| crystal | space group | system | experimental value | functional | result |
|---|---|---|---|---|---|
| Er2CuAl3 | R-3m | +1.6% uniaxial strain along [0001] | - | SevenNet-0 (machine-learned potential) | average volume per atom 19 A^3/atom |
| CuNbO3 | R-3c | - | - | WC | orientationally averaged effective hole mass (harmonic average) 2.404 m_e; maximum phonon frequency at Γ (simulation cell) 794.7 1/cm |
| Ca5Cr5O14 | P-3m1 | - | - | PBE+U | net magnetic moment μ 0.0 μB per atom |
| ordered Ga0.25Al0.75N | Pm | - | Ga0.25Al0.75N (alloy, wurtzite, P63mc): band gap 5.25 eV (film, 300 K, deep-UV photoluminescence) | HSE06@PBE | calculated bandgap 4.9 eV |
| MnP-type NiGe | - | - | volume 13.40 Å³/atom (diffraction) | PBE | average volume per atom 14 A^3/atom |
| In | Im-3m | - | In (tetragonal, I4/mmm): bulk modulus 41.6 GPa (single crystal, 298 K, Reuss value from single-crystal elastic constants) | PBE | bulk modulus B 33 GPa |
| SnSi2O6 | C2 | - | - | rSCAN | average volume per atom 14 A^3/atom |
| HfSiO4 | P2/c | at 8 GPa | - | SCAN | calculated smallest direct gap 4.911 eV |